DFT results

Li$_8$Ca$_2$As$_3$P (#6)
functional: r²SCAN
atomic volume: 18 Å3/atom

Pd$_3$AsSe (#12)
functional: GGA-PBEsol
atomic volume: 17 Å3/atom

CuAg$_3$Co$_2$ (#156)
functional: EAM (force field)
atomic volume: 14 Å3/atom

Cu4MoWSe8 (I-4m2)
functional: rev-vdW-DF2
atomic volume: 24 Å3/atom

Ag$_3$Co$_5$ (#44)
functional: GGA-PBEsol
atomic volume: 13 Å3/atom

GaIn$_4$PAs$_4$ (#8)
functional: GGA-PBEsol
atomic volume: 26 Å3/atom

zinc-blende BP (F-43m)
functional: GGA-PBEsol
atomic volume: 12 Å3/atom
measured: volume 11.77 Å³/atom (diffraction)

AlAuTi (#216)
functional: r²SCAN
atomic volume: 19 Å3/atom

Sr4MoWO8 (Cmmm)
functional: GGA-PBEsol
remark: doubtful
atomic volume: 14 Å3/atom

RhBa$_2$H$_5$ (#107)
functional: PET-OMat-S (machine-learned potential)
atomic volume: 17 Å3/atom

OsLi$_2$Cl$_6$ (#148)
functional: r2SCAN+rVV10
atomic volume: 21 Å3/atom

RuOsP$_4$ (#10)
functional: SevenNet-0 (machine-learned potential)
atomic volume: 15 Å3/atom

Sc$_3$CP (#63)
functional: r2SCAN+D3(BJ)
atomic volume: 16 Å3/atom

Ta$_4$HfC$_5$ (#87)
functional: GGA-PBEsol
atomic volume: 11 Å3/atom

AgPd$_3$O$_6$ (#65)
functional: r²SCAN
atomic volume: 11 Å3/atom

Y$_8$Ge$_3$Se$_5$ (#166)
functional: GGA-PBEsol
atomic volume: 24 Å3/atom

Co$_4$Zr$_3$Ge$_4$ (#71)
functional: SevenNet-0 (machine-learned potential)
atomic volume: 15 Å3/atom

Y5NiSe4 (I4/m)
functional: r²SCAN
atomic volume: 24 Å3/atom

Zr$_2$SeS (#7)
functional: r²SCAN
atomic volume: 19 Å3/atom

CoIrIn4 (I422)
functional: r²SCAN
atomic volume: 20 Å3/atom

GaPtPd$_5$La$_2$ (#8)
functional: MACE-MPA-0 (machine-learned potential)
atomic volume: 20 Å3/atom

LuSeH (#187)
functional: PBEsol+D3(BJ)
atomic volume: 14 Å3/atom

Ca2Rh2SnSiN2 (P21/m)
functional: r2SCAN+D3(BJ)
atomic volume: 17 Å3/atom

RbHI2 (I4/mcm)
functional: r²SCAN
atomic volume: 38 Å3/atom